First-principles data

Formula	Symmetry	System	experimental value	Method	Remark	Result
LiNi<sub>3</sub>Ga<sub>4</sub>(0001) surface	R-3m	no spin	-	DFT-r2SCAN	-	WF 3.3 eV
Sc<sub>2</sub>Rh<sub>3</sub>In	P-3m1	-	-	DFT-r2SCAN	-	net magnetic moment μ 0.0 μB per atom
Ba7SrCu24O32	Fmmm	-	-	r2SCAN+U	-	volume per atom 15 Å^3/atom
Pd<sub>2</sub>AuSn<sub>2</sub>	P3m1	-	-	DFT (LDA)	-	incompressibility 137 GPa
HfSnO<sub>3</sub>	Pbam	-	-	DFT-r2SCAN	-	rigidity modulus 61 GPa; Young's modulus (Y) 152 GPa
YNbN<sub>2</sub>	R-3m	-	-	DFT-r2SCAN	-	volume per atom 12 Å^3/atom
RbTlS<sub>4</sub>(101) surface	P4/nbm	-	-	r2SCAN+rVV10	perhaps lowered by a distortion	surface energy σ 0.3 J m-2
Ti<sub>2</sub>VIn(001) surface	P4/mmm	-	-	BEEF-vdW, on RPBE's structures	-	E<sub>ads</sub>(H) from BEEF-vdW -0.82 eV
GaAlTe3	Cc	(010) surface	-	DFT-r2SCAN	-	VBM depth below vacuum 5.2 eV
Ba3PbN	P6_3/mmc, hexagonal	-	-	DFT-r2SCAN	-	net magnetic moment μ 0.2 μB per atom
SrHfSb<sub>2</sub>	R-3m	-	-	DFT-r2SCAN	-	heat of formation -0.9 eV/atom
Ra<sub>2</sub>AgScO<sub>4</sub>	P4/mmm	-	-	G0W0 with spin-orbit coupling	-	calculated electronic band gap 3.4 eV
Be<sub>2</sub>GeSiP<sub>4</sub>	I-4	-	-	DFT-HSE06	-	calculated electronic band gap 1.6 eV
magnesium orthovanadate (Mg<sub>3</sub>V<sub>2</sub>O<sub>8</sub>)	Cmce	(130) surface plane	-	DFT-r2SCAN	-	VBM depth below vacuum 7.7 eV
Pd<sub>4</sub>Ge(1-11) surface	P-1	-	-	DFT-r2SCAN	on (1−11), with the saddle 0.63 eV below the gas	kinetic barrier to dissociative adsorption of H<sub>2</sub>S gas with the r2SCAN meta-GGA 0.00 eV
Ba2Sc2O5	Pbam	(010) surface	-	DFT-r2SCAN	with the H2O and NH3 split	ΔΔE_ads(H<sub>2</sub>O − NH<sub>3</sub>) at a metal/metalloid ion site -0.98 eV
AgCdInPo<sub>3</sub>(112) surface	Cm	-	-	DFT-r2SCAN	-	surface energy σ 0.2 J m-2
CePt2Si2	P4/nmm	(112) surface	-	DFT-r2SCAN	-	WF 3.9 eV
RhIn2	P4/mmm	-	-	DFT-r2SCAN	-	net magnetic moment μ 0.0 μB per atom
RhAsSe	P2<sub>1</sub>3	-	-	DFT-r2SCAN	-	volume per atom 18 Å^3/atom
brookite titanium(IV) oxide	Pbca	-	TiO2 (P42/mnm): Young's modulus = 285.1 GPa (Hill average of measured elastic constants); TiO2 (rutile, P42/mnm): shear modulus = 109.48 GPa (single crystal, 298 K, Hill average from single-crystal constants, Brillouin scattering)	DFT-r2SCAN	-	rigidity modulus 90 GPa; Young's modulus (Y) 236 GPa
Sr7GeTa32O88	P312	-	-	DFT-r2SCAN	-	theoretical density 7.82 g/cm3; signed distance to the hull of all other phases (positive above) 7 meV/atom; crystal binding energy relative to isolated atoms 7.24 eV/atom
WNi<sub>12</sub>Ga<sub>3</sub>	P4/mmm	-	-	DFT-r2SCAN	-	theoretical density 10.17 g/cm3; signed distance to the hull of all other phases (positive above) 0 meV/atom; crystal binding energy relative to isolated atoms 4.76 eV/atom; density of states at the Fermi level 0.35 per eV per atom
KBaNbS<sub>4</sub>	Pnma	H in an interstitial position (H<sub>i</sub>)	-	r2SCAN+rVV10, against HSE06's band edges	-	deepest defect transition level, from the nearer of the VBM and CBM 1.04 eV; depth of the donor charge transition level from the CBM 1.04 eV; E<sub>A</sub> − E<sub>V</sub> 1.93 eV; ΔE<sub>form</sub>(H_i, q = +1) at the VBM -0.13 eV
MgHgTe2	I-42d	(110) surface	-	DD-RSH-CAM, as a correction to r2SCAN+rVV10	-	E<sub>vac</sub> − E<sub>VBM</sub> (DD-RSH-CAM) 6.01 eV; DD-RSH-CAM electron affinity 3.99 eV
SrMg(CO<sub>3</sub>)<sub>2</sub>	R-3	-	-	DFT-HSE06	-	calculated lowest direct bandgap 7.27 eV
ScTi<sub>2</sub>Co<sub>3</sub>	P4/mmm	-	-	r2SCAN+rVV10	-	theoretical density 6.31 g/cm3; signed distance to the hull of all other phases (positive above) -5 meV/atom; crystal binding energy relative to isolated atoms 5.23 eV/atom; density of states at the Fermi level 0.38 per eV per atom
LaAu2Si2	I4/mmm	-	-	DFT-r2SCAN	-	heat of formation -0.7 eV/atom
Rb3Ca2F7	I4/mmm	-	-	DFT-r2SCAN	-	separation between the STH level and the top of the valence band 4.79 eV; STH binding energy 1.908 eV
zinc-blende AlP	F-43m	interstitial O	-	r2SCAN, against HSE06's band edges	-	E<sub>A</sub> − E<sub>V</sub> 1.73 eV; deepest defect transition level, from the nearer of the VBM and CBM 0.56 eV
LiAg<sub>23</sub>S<sub>8</sub>F<sub>8</sub>	P1	-	-	DFT-r2SCAN	-	theoretical density 6.77 g/cm3; signed distance to the hull of all other phases (positive above) 22 meV/atom; crystal binding energy relative to isolated atoms 3.09 eV/atom
Sc2TeS2	Immm	-	-	r2SCAN+rVV10	-	rigidity modulus 34 GPa; Young's modulus (Y) 85 GPa